{"formula": "Ta2O5", "sg": "No. 12", "case": "(100)-plane biaxial strain: +1%", "xc": "PET-OMat-S (machine-learned potential)", "atomic volume [Å³/atom]": 19, "measured": "unstrained Ta2O5 (Pmmm): volume = 12.73 Å³/atom (diffraction)"}
{"formula": "Mn2FePt9", "sg": "No. 123", "xc": "LDA", "calculated electronic band gap [eV]": 0.0}
{"formula": "NiAs-type CrSb", "case": "external pressure of 15 GPa", "xc": "PBEsol", "mean density of states in a window of roughly ±0.2 eV centred on E_F [states/eV per atom]": 0.589, "near-E_F spin polarization [%]": 19.75, "maximum spin magnetic moment on a single atom [μB]": 2.171, "measured": "CrSb (hexagonal, P63/mmc) at ambient pressure: ordered moment = 2.7 μB (for Cr, neutron diffraction)"}
{"formula": "TaWN2", "sg": "No. 25", "xc": "LAK", "mean density of states in a window of roughly ±0.4 eV centred on E_F [states/eV per atom]": 0.385}
{"formula": "Sc2Y2AlN5", "sg": "No. 160", "xc": "PBEsol", "crystal density [g/cm3]": 5.115, "average nearest-neighbor distance [angstrom]": 2.260, "a [angstrom]": 3.231, "c [angstrom]": 39.28, "average Y-site bond length (6 nearest neighbors) [angstrom]": 2.357}
{"formula": "Cd2InSbO2", "sg": "I4/mmm", "xc": "WC", "mean density of states in a window of roughly ±0.2 eV centred on E_F [states/eV per atom]": 0.144}
{"formula": "In3AlGa2Se6", "case": "nanosheet, ε_biax = +2.4% in plane", "xc": "PBEsol", "directionally averaged hole effective mass (harmonic mean) [m_0]": 2.399, "elastic strain energy [meV/atom]": 8.422, "avg. in-plane σ_2D (tension > 0) [N/m]": 1.710}
{"formula": "NaInO", "sg": "No. 216", "xc": "PBE", "ΔH_f [eV per atom]": -0.6}
{"formula": "monoclinic H2CdO2", "case": "uniaxial strain ∥ [100]: +1%", "xc": "PBEsol", "calculated electronic band gap [eV]": 1.5, "measured": "H2CdO2 (P-3m1): band gap = 4.45 eV (nanostructure, 40 nm, optical absorption)"}
{"formula": "AlGaN2", "sg": "P4/mmm", "case": "+1% uniaxial strain along [110]", "xc": "PBEsol", "average Poisson strain [%]": -0.297}
{"formula": "In6TeSSe4", "case": "nanosheet, uniaxial strain of +1.6% in the sheet plane, transverse to the shortest primitive vector", "xc": "r2SCAN", "a [angstrom]": 4.048, "unit-cell parameter b [angstrom]": 21.38, "average nearest-neighbor distance [angstrom]": 2.645, "vertical distance between the top and bottom atoms [angstrom]": 5.581, "min. S–1NN distance [angstrom]": 2.544, "maximum first-shell bond length around sulfur [angstrom]": 2.556}
{"formula": "CuAsO2", "sg": "P21/m", "case": "at 4 GPa", "xc": "PET-OMAD-S (machine-learned potential)", "atomic volume [Å³/atom]": 12}
{"formula": "ZrTi6N7", "sg": "C2/m", "case": "+0.75% biaxial strain in the (001) plane", "xc": "PBEsol", "calculated electronic band gap [eV]": 0.0}
{"formula": "TiCrP", "sg": "No. 189", "xc": "r2SCAN", "mean density of states in a window of roughly ±0.2 eV centred on E_F [states/eV per atom]": 0.489}
{"formula": "GaAl3P4", "sg": "No. 9", "xc": "r2SCAN", "calculated smallest direct gap [eV]": 1.916}
{"formula": "gamma′-Fe3PdN", "case": "under biaxial strain of +2.4% in the (001) plane, other dimensions fixed", "xc": "PBE", "total magnetic moment per atom [μB/atom]": 1.7}
{"formula": "InTe", "case": "nanosheet", "xc": "revPBE+D3(BJ)", "calculated smallest direct gap [eV]": 1.758}
{"formula": "W2Mn3Si", "sg": "No. 194", "xc": "SCAN", "total magnetic moment per atom [μB/atom]": 0.8}
{"formula": "MgS", "sg": "No. 156", "case": "(0001)-plane biaxial strain: +1%", "xc": "PBE", "a [angstrom]": 4.074, "c [angstrom]": 26.04, "crystal density [g/cm3]": 2.000, "average nearest-neighbor distance [angstrom]": 2.471, "min. S–1NN distance [angstrom]": 2.464, "maximum first-shell bond length around sulfur [angstrom]": 2.481, "measured": "unstrained MgS (cubic, Fm-3m): density = 2.68 g/cm³ (theoretical density)"}
{"formula": "HfNb3N4", "sg": "No. 166", "xc": "PET-MAD-S 1.6 (machine-learned potential)", "remark": "without LO-TO splitting", "ω_max(Γ) [cm-1]": 506}
{"formula": "AuCrS2", "sg": "No. 164", "xc": "PBE", "crystal density [g/cm3]": 7.498, "average nearest-neighbor distance [angstrom]": 2.520, "a [angstrom]": 3.610, "average S-site bond length (6 nearest neighbors) [angstrom]": 2.598}
{"formula": "MgTe3", "sg": "No. 113", "xc": "PBEsol", "remark": "doubtful", "static dielectric constant ε_0": 29}
{"formula": "DyLaRu6C4", "sg": "No. 191", "case": "(11-20)-plane biaxial strain: +1.2%", "xc": "r2SCAN", "total magnetic moment per atom [μB/atom]": 0.4}
{"formula": "Mn2Au3Ni3", "sg": "No. 115", "xc": "r2SCAN", "remark": "doubtful: it includes the strain energy of another functional's geometry", "ΔH_f [eV per atom]": -0.2}